- In4GaAlAsP5 (Cm, #8): GGA-PBE direction-averaged hole mass m_h (harmonic mean) 0.138 m₀, enthalpy of mixing ΔH_mix from the Cm end members In4GaAlAs6 and In4GaAlP6 7.441 meV/atom
- TiTa2NbC4 (Cmmm), B substituting for C (next to 1 Nb, 4 Ta and 1 Ti), 25% B: GGA-PBEsol average DOS within approximately ±0.4 eV of the Fermi level 0.318 states/eV per atom
- SnHfGeSiO8 (Pmmm, #47): HSE calculated energy band gap 3.00 eV
- WMo2Si6 (001) (C222, #21), 6.6 Å film: WC (remark: doubtful: it includes the strain energy of another functional's geometry) surface energy σ 2.25 J m⁻²
- RuPdGe2 (100) (P2_1, #4), 14.7 Å film: GGA-PBE surface energy σ 0.88 J m⁻²
- C54 titanium disilicide (001) (Fddd, #70), 12.8 Å film: r²SCAN average DOS within approximately ±0.2 eV of the Fermi level 0.552 states/eV per atom
- GaNO4 (100) (I-4, #82), 6.8 Å film: DFT-LDA ionization potential (IP) 7.43 eV
- ordered BiSbSe0.5S0.5Te2, two-dimensional crystal: HSEsol (remark: doubtful: it includes the strain energy of another functional's geometry) E_mix (reference: BiSbSeTe2 and BiSbSTe2 sheets of the same type) -0.110 meV/atom
- ordered PtS1.4Se0.6 (P3m1, #156): rev-vdW-DF2 average DOS within approximately ±0.4 eV of the Fermi level 0.172 states/eV per atom
- NbMn (010) (Cmmm, #65), 11.3 Å film: GGA-PBE vacuum work function 4.40 eV
- WSSe (P-3m1, #164), two-dimensional crystal, 2 layers: rSCAN calculated energy band gap 1.19 eV; vs experiment: WSSe (P3m1): optical gap = 1.9 eV (film, 1 layer, 0 K, photoluminescence)
- magnesia (MgO) (I4/mmm, #139), phosphorus substituting for oxygen, under +0.8% of biaxial strain in the (001) plane, 1 in 27: r2SCAN+D3(BJ)-ATM total magnetization of the cell 1 μB, largest local magnetic moment (spin contribution) 0.325 μB
- hafnium dioxide (HfO2) (Pbca, #61), (001) slab, 5.0 Å film: MACE-MPA-0 (machine-learned potential) (remark: doubtful) surface energy σ 1.32 J m⁻²
- Cd3F2Br2Cl2 (Fmmm, #69): HSE06@PBE calculated energy band gap 3.31 eV
- wurtzite aluminium phosphide, tellurium substituting for phosphorus, 1 in 18: DFT-LDA (remark: doubtful: it includes the strain energy of another functional's geometry) energy of substitution 1.54 eV
- CuIrAl (Pmmm, #47): GGA-PBE average DOS within approximately ±0.4 eV of the Fermi level 0.346 states/eV per atom